Simulation summary

According to SevenNet-0 (machine-learned potential), C14 Laves phase NbFe2 (space group P63/mmc) has a volume of 13.0 Å³ per atom. At the DFT-LDA level, cubic FeNi (space group Pm-3m) shows a volume of 10.6 Å³ per atom. As measured, FeNi (P4/mmm) has a volume of 11.49 Å³/atom (diffraction). According to PET-MAD-S 1.6 (machine-learned potential), TaWMoN3 (space group R3) has a volume of 10.3 Å³ per atom. According to rSCAN, trigonal AuIn2 (space group P-3m1) has a volume of 23.5 Å³ per atom. Experimentally, AuIn2 (Fm-3m) has a volume of 22.91 Å³/atom (diffraction). At the GFN1-xTB (tight binding) level, Si3C5 (space group P-43m) (-2.25% biaxial strain in the (001) plane) shows a volume of 9.4 Å³ per atom. According to r2SCAN meta-GGA, rhombohedral C2CuInO6 (space group R-3) (at 3 GPa) has a volume of 10.1 Å³ per atom. At the DFT (PBE) level, tetragonal Ga3PSb2 (space group I-4m2) shows a volume of 27.3 Å³ per atom. According to PET-MAD-S 1.6 (machine-learned potential), Ta2VN3 (space group P-6m2) has a volume of 10.1 Å³ per atom.